Calculated properties

formula & symmetry & system & functional & volume [Å³ per atom] & experiment \\
\hline
TiMoN & I-4m2 & - & PET-OMAD-S (machine-learned potential) & 12 & - \\
2H-SnS2 & P-3m1 & - & SevenNet-l3i5+D3(BJ) (machine-learned potential) & 23 & - \\
B1 strontium oxide & - & - & PBE & 18 & volume = 17.01 Å³/atom (diffraction) \\
dicalcium nitride & R$\bar{3}$m, No. 166 & ε$_{biax}$ = -0.75% in the (0001) plane & PBEsol & 23 & unstrained Ca2N (R-3m): volume = 24.02 Å³/atom (298 K, diffraction) \\